1. Tl5Sn3Br12 (P-62m): r2SCAN+rVV10 Tl 6s partial density of states at the Fermi level per eV per Tl atom 0.011, Tl 6p partial density of states at the Fermi level per eV per Tl atom 0.013, Sn 5s partial density of states at the Fermi level per eV per Sn atom 0.78, Sn 5p partial density of states at the Fermi level per eV per Sn atom 0.006, Br 4p partial density of states at the Fermi level per eV per Br atom 0.43
2. monoclinic Co$_{3}$Sn$_{4}$ (C2/m): r2SCAN meta-GGA first-neighbor distance r(Co–Co) 2.46 Å, shortest Co–Sn bond length 2.50 Å
3. tetragonal SrRhPtGe$_{2}$ (P4/nmm): r2SCAN meta-GGA electronic density of states N(E$_{F}$) with SO coupling 0.40 per eV per atom
4. perovskite LaZrO$_{2}$N: HSE06 hybrid DFT calculated direct gap E$_{g}$^dir 2.84 eV, calculated energy gap including spin-orbit interaction 2.84 eV; vs experimental value: band gap = 2.8 eV
5. W5RuIr6 (Immm), 193Ir Mössbauer spectrum: r2SCAN meta-GGA average isomer shift relative to Ir metal 0.77 mm/s
6. orthorhombic Y$_{3}$Pt$_{2}$Ag (Cmmm): r2SCAN meta-GGA lightness (L*) 74, CIELAB a* -4, yellowness (b*) 22, CIE 1976 a,b chroma 23
7. monoclinic C$_{10}$H$_{20}$O$_{6}$ (P2$_{1}$): HSE06 hybrid DFT calculated direct gap E$_{g}$^dir 7.18 eV, calculated energy gap including spin-orbit interaction 7.18 eV
8. tetragonal LaScIn (P4/nmm): r2SCAN meta-GGA La 5d orbital occupancy per atom 2.1, centroid of the occupied La 5d PDOS (E$_{F}$ = 0) -1.18 eV, La 4f orbital occupancy per atom 0.1, centroid of the occupied La 4f PDOS (E$_{F}$ = 0) -0.83 eV, Sc 3d orbital occupancy per atom 1.7, centroid of the occupied Sc 3d PDOS (E$_{F}$ = 0) -1.07 eV
9. tetragonal Sr$_{2}$VMoO$_{6}$ (I4/mmm): r2SCAN+U mean atoms-in-molecules (AIM) charge on Sr 1.64 e, mean atoms-in-molecules (AIM) charge on V 2.03 e, mean atoms-in-molecules (AIM) charge on Mo 2.54 e, mean atoms-in-molecules (AIM) charge on O -1.31 e
10. SrCa6Sn3N2 (Cmmm): HSE06 hybrid DFT calculated energy gap including spin-orbit interaction 0.00 eV
11. tetragonal WMoB$_{2}$ (I4$_{1}$md): r2SCAN meta-GGA average volume per atom 10 A^3/atom
12. triclinic K$_{3}$NpMo$_{2}$O$_{10}$ (P-1): r2SCAN+U shortest Mo–O bond length 1.74 Å, shortest Np–O bond length 1.84 Å, shortest K–O bond length 2.63 Å
13. TaCoNi2 (Pmmn): r2SCAN meta-GGA free-carrier plasma frequency 2.59 eV, rms Fermi velocity ⟨v_F²⟩^(1/2) 2.89 ×10⁵ m/s, ρλ 22.6 ×10⁻¹⁶ Ω m², min. plasma freq. 2.53 eV, largest intraband plasma frequency 2.66 eV, resistivity scaling figure of merit ρλ for the best axis 22.3 ×10⁻¹⁶ Ω m²
14. monoclinic La$_{2}$RuAu (P2/m), 99Ru Mössbauer spectrum: r2SCAN meta-GGA isomeric shift of ruthenium referred to Ru metal 0.00 mm/s, quadrupolar coupling constant at the Ru nucleus -0.83 mm/s, main component V$_{zz}$ of the EFG tensor at Ru -10.8 ×10²¹ V/m², EFG asymmetry parameter η at the Ru site 0.18
15. orthorhombic ScTiGe$_{4}$ (Amm2): r2SCAN meta-GGA (remark: metallic, and in good metals electrons carry most of the heat) ratio of bulk to shear moduli (K/G) 1.40, longitudinal wave velocity 5.59 km s⁻¹, sound velocity v$_{T}$ (shear mode) 3.38 km s⁻¹, mean sound velocity v$_{m}$ 3.74 km s⁻¹, Debye temp. 431 K, glass limit of κ$_{lat}$ 1.0 W m-1 K-1
16. TlReOBr4 (C2/m): r2SCAN+rVV10 average Bader volume per Tl atom 28.1 Å3, average Bader volume per Re atom 12.9 Å3, average Bader volume per O atom 12.6 Å3, average Bader volume per Br atom 31.6 Å3
17. monoclinic Rb$_{3}$Ni$_{2}$Cl$_{8}$ (C2): r2SCAN+U+rVV10 D(E$_{F}$) 0.27 per eV per atom
18. monoclinic Hf$_{3}$TiN (C2/m): r2SCAN meta-GGA Hf 5d orbital occupancy per atom 2.9, centroid of the occupied Hf 5d PDOS (E$_{F}$ = 0) -1.60 eV, Ti 3d orbital occupancy per atom 2.7, centroid of the occupied Ti 3d PDOS (E$_{F}$ = 0) -1.52 eV, N 2p orbital occupancy per atom 4.1, centroid of the occupied N 2p PDOS (E$_{F}$ = 0) -5.28 eV
19. hexagonal Ni$_{6}$Sn$_{2}$P (P-62m): r2SCAN meta-GGA interband part of Im ε(ω) at a photon energy of 3 eV 9.3, interband part of Im ε(ω) at a photon energy of 5 eV 11
20. triclinic RbBaFe$_{2}$Br$_{8}$ (P-1): r2SCAN+U+rVV10 Ba 5d partial density of states at the Fermi level per eV per Ba atom 0.036, Fe 3d partial density of states at the Fermi level per eV per Fe atom 2.78, Br 4p partial density of states at the Fermi level per eV per Br atom 0.24
21. rhombohedral K$_{7}$SrLu$_{2}$B$_{15}$O$_{30}$ (R32): r2SCAN meta-GGA ab-plane hole mass 4.5 mₑ, hole effective mass along c 4.2 mₑ
22. K4 Se8 U1 Y3 (#166): r2SCAN+rVV10 saturation magnetisation μ_0M_s 0.075 T
23. monoclinic C$_{14}$H$_{16}$N$_{2}$O$_{6}$Zn (P2$_{1}$/c): r2SCAN+rVV10 average electron effective mass 22.00 mₑ
24. triclinic KCuHg$_{2}$Br$_{6}$ (P1): r2SCAN+rVV10 mean atoms-in-molecules (AIM) charge on K 0.86 e, mean atoms-in-molecules (AIM) charge on Cu 0.56 e, mean atoms-in-molecules (AIM) charge on Hg 0.69 e, mean atoms-in-molecules (AIM) charge on Br -0.46 e
25. Hf5VSi4 (P4/m): r2SCAN meta-GGA rigidity modulus 110 GPa, Young modulus 266 GPa, lateral contraction ratio ν 0.21, density ρ 10.2 g/cm3, K 151 GPa, universal anisotropy index A^U 0.25
26. monoclinic C$_{13}$H$_{7}$Cl$_{2}$FO$_{2}$ (P2$_{1}$): r2SCAN+rVV10 shortest C–H bond length 1.08 Å, shortest C–O bond length 1.21 Å, shortest C–F bond length 1.34 Å, first-neighbor distance r(C–C) 1.38 Å, shortest C–Cl bond length 1.73 Å
27. cubic Ba$_{2}$Au$_{6}$ZnSi (Fm-3m): r2SCAN meta-GGA Ba 5d partial density of states at the Fermi level per eV per Ba atom 0.38, Au 5d partial density of states at the Fermi level per eV per Au atom 0.042, Zn 3d partial density of states at the Fermi level per eV per Zn atom 0.010, Si 3p partial density of states at the Fermi level per eV per Si atom 0.40
28. orthorhombic BaYAuSi$_{3}$ (Fmmm): r2SCAN meta-GGA main component V$_{zz}$ of the EFG tensor at Ba -3.21 ×10²¹ V/m², EFG asymmetry parameter η at the Ba site 0.90, abs(C$_{Q}$) for Ba 18.3 MHz, maximum barium nuclear quadrupole resonance (NQR) frequency 10.3 MHz, main component V$_{zz}$ of the EFG tensor at Y -2.30 ×10²¹ V/m², EFG asymmetry parameter η at the Y site 0.55
29. orthorhombic MgNi$_{6}$Zn$_{5}$ (Immm): r2SCAN meta-GGA hyperbolic bandwidth 0.00 eV, absorptive part ε$_{2}$ of the interband dielectric function averaged from 800 to 2500 nm 23
30. orthorhombic Ca$_{2}$YSe$_{3}$ (Immm): r2SCAN+rVV10 Y 4d orbital occupancy per atom 2.1, Se 4p orbital occupancy per atom 5.1, centroid of the occupied Se 4p PDOS (E$_{F}$ = 0) -4.70 eV
31. RbK2CmV2O8 (No. 164): r2SCAN meta-GGA electron eff. mass (ab plane) 1.6 mₑ, electron effective mass along c 4.1 mₑ
32. orthorhombic BaHgSiSe$_{4}$ (Ama2): r2SCAN+rVV10 normalized first moment of the occupied Se 4p projected density of states about the VBM -2.09 eV